DFT results

Sc2Zn2O5 (P-3m1), (10-10) surface, 11.0 Å film by optPBE-vdW -> ionization potential 5.9 eV
Cs₂InCrCl₆ (Fm3̄m) by LDA (remark: not the ground state) -> net magnetic moment 0.3 μB per atom
alpha-MoB2 (P6/mmm), Lu substituting for Mo, 12.5% Lu by MS0 -> density of states within about 0.4 eV of the Fermi level 0.422 states/eV per atom
V₆RuPd (Pm3̄) by HSE06 -> density of states within about 0.4 eV of the Fermi level 0.580 states/eV per atom
iridium(IV) oxide (P4₂/mnm), substitutional tellurium impurity at the iridium site, 1/16 substitution by MACE-MPA-0 (machine-learned potential) -> substitution energy 0.2 eV
Nb₅Ni (Cmmm) by PET-OMat-S (machine-learned potential) -> lowest optical phonon at the zone centre (negative if imaginary) 111.0 cm⁻¹
β-indium(II) selenide, substitutional tantalum impurity at the selenium site, 1/16 substitution by rVV10 (remark: doubtful: the moment doesn't fit the electron count, so bands are partly filled on this k-mesh) -> net spin moment of the cell 0.779 μB, largest spin moment on one atom 0.283 μB
Pt₄PdNi₅ (P4/mmm) by vdW-DF2 -> density of states within about 0.2 eV of the Fermi level 1.525 states/eV per atom, spin polarisation near the Fermi level -36.49 %, largest spin moment on one atom 0.630 μB
Sr₂CaCu₂ (P4/mbm), substitutional lanthanum impurity at the calcium site, 1/6 substitution by r2SCAN -> lattice constant a 8.065 Å, lattice constant c 4.615 Å, mean distance from the doped site to its 4 nearest neighbours 3.224 Å, change in volume per atom -0.014 %
Ta₃MnRu₂ (P4/mmm), (110) slab, thickness t = 4.3 Å by PBEsol -> density of states within about 0.2 eV of the Fermi level 0.753 states/eV per atom
Hf₃TaSiC (Aem2) by MS2 -> theoretical band gap 0.0 eV
ordered In₀.₄Ga₀.₆P (C2) by PBEsol -> formation energy -0.3 eV per atom
Ca2ZnGa7 (P-4m2), neutral Ca vacancy, 30-atom cell by r2SCAN+SOC -> density of states within about 0.4 eV of the Fermi level 0.261 states/eV per atom
Ru₃Co₃Ge₂Si₄ (Amm2), neutral cobalt-on-germanium antisite, supercell of 36 atoms by r2SCAN -> density of states within about 0.4 eV of the Fermi level 0.338 states/eV per atom, spin polarisation near the Fermi level 29.46 %, net spin moment of the cell 8.877 μB, largest spin moment on one atom 1.661 μB
Mo3Pt2N (P4132), (001) surface, 3.4 Å film by PBEsol -> work function 4.5 eV
strontium oxide chloride (P6₃mc), substitutional potassium impurity at the strontium site (10-fold site), 1/16 substitution by r2SCAN -> substitution energy 4.2 eV
BaBi₃ (Pm3̄m), (111) slab, thickness t = 11.7 Å by r2SCAN -> density of states within about 0.2 eV of the Fermi level 0.541 states/eV per atom
Rh7Pt2 (P-31m), (0001) surface, 13.2 Å film by r2SCAN -> density of states within about 0.2 eV of the Fermi level 1.517 states/eV per atom
bismuth oxyselenide (I4/mmm) by HSE06 -> lattice constant a 3.876 Å, lattice constant c 12.25 Å [observed: a = 3.88, c = 12.16 Å (tetragonal layered)]
Nb₃Mo₂CrN₆ (C2/m) by optB88-vdW (remark: not the ground state; doubtful) -> density of states within about 0.4 eV of the Fermi level 0.463 states/eV per atom
Ti₅Ir₆Zn (C2/m), neutral zinc-on-iridium antisite (next to 4 Ir, 6 Ti and 2 Zn), supercell of 24 atoms by rev-vdW-DF2 -> density of states within about 0.4 eV of the Fermi level 0.717 states/eV per atom
HfTaSSe₃ (Pm) by PET-OMAD-S (machine-learned potential) (remark: doubtful: it includes the strain energy of another functional's geometry) -> formation energy -1.1 eV per atom
Ge₅Si₂ (R3m), neutral germanium vacancy (site 3 of 10), supercell of 42 atoms, under silicon-rich conditions by PBEsol (remark: doubtful: a label or description may not fit the structure that was computed) -> formation energy 2.2 eV
K4MnBr6 (R-3c), neutral Mn-on-Br antisite, 44-atom cell, from the pure elements by r2SCAN -> formation energy 6.3 eV